Calculated properties

Ni₂PdGe₄ (R3̄m) was studied in PBEsol (remark: without LO-TO splitting), where its ω_max(Γ) equals 268 cm-1. Within LDA, GaCoMn₂ (P4mm) (on the lattice of Mn2CoAl) is found to have an electronic density of states near the Fermi level (within about 0.2 eV) of 1.035 states/eV per atom, an average band velocity magnitude at E_F of 1.661 10⁵ m/s, a spin polarisation of the electronic states near the Fermi level of 36.42 % and a largest local magnetic moment (spin contribution) of 2.796 μ_B. Within PBEsol, ordered AgIn₀.₅Al₀.₅O₂ (P3̄m1) is found to have a cell volume per atom of 13 Å³ per atom. Within PBEsol, CrBaF₆ (R3̄m) (-0.5% biaxial strain in the (0001) plane) is found to have a cell volume per atom of 14 Å³ per atom. When unstrained CrBaF6 (R-3m) is measured, the volume is 13.83 Å³/atom (diffraction). Within PBEsol, YNa₂CsCl₆ (R3) (remark: without LO-TO splitting) is found to have an ω_max(Γ) of 265 cm-1. PdRu₇ (Im3̄m) was studied in v2-sregTM, where its electronic density of states near the Fermi level (within about 0.2 eV) equals 1.992 states/eV per atom. Cs3AsO4 (P63) was studied in HSE06, where its B_0 equals 7 GPa. ordered In₀.₈Al₀.₂Sb₀.₆P₀.₄ (Cm) (-0.5% biaxial strain in the (001) plane) was studied in HSE06, where its theoretical lowest direct band-gap energy E_dir equals 0.743 eV. Within HISS, NiPd₂RuGe₂ (P4̄m2) (+0.5% uniaxial strain along [001]) is found to have an electronic density of states near the Fermi level (within about 0.2 eV) of 0.433 states/eV per atom. B2 PtSc (Pm3̄m) was studied in PBEsol, where its cell volume per atom equals 17 Å³ per atom. Experimentally, PtSc (Pm-3m) has a volume of 17.48 Å³/atom (diffraction). Al₃PdCa₂ (R3̄m) was studied in LDA, where its electronic density of states near the Fermi level (within about 0.2 eV) equals 0.485 states/eV per atom. ZnCuYLa (F4̄3m) (on the lattice of LaYAgZn) was studied in PBEsol, where its electronic density of states near the Fermi level (within about 0.2 eV) equals 1.015 states/eV per atom and its average band velocity magnitude at E_F equals 3.094 10⁵ m/s. TaHf (Fd3̄m) (on the lattice of HfW) was studied in HSE06, where its electronic density of states near the Fermi level (within about 0.2 eV) equals 1.127 states/eV per atom and its average band velocity magnitude at E_F equals 5.292 10⁵ m/s. Within PET-MAD-S 1.6 (machine-learned potential), SnAuBa (P6₃/mmc) (remark: without LO-TO splitting) is found to have an ω_max(Γ) of 143 cm-1. PtMoNb₂ (Fm3̄m) was studied in SevenNet-l3i5 (machine-learned potential), where its cell volume per atom equals 17 Å³ per atom. LuK₃Br₆ (C2/m) (on the lattice of K3LaBr6) was studied in r2SCAN (remark: without LO-TO splitting), where its ω_max(Γ) equals 159 cm-1.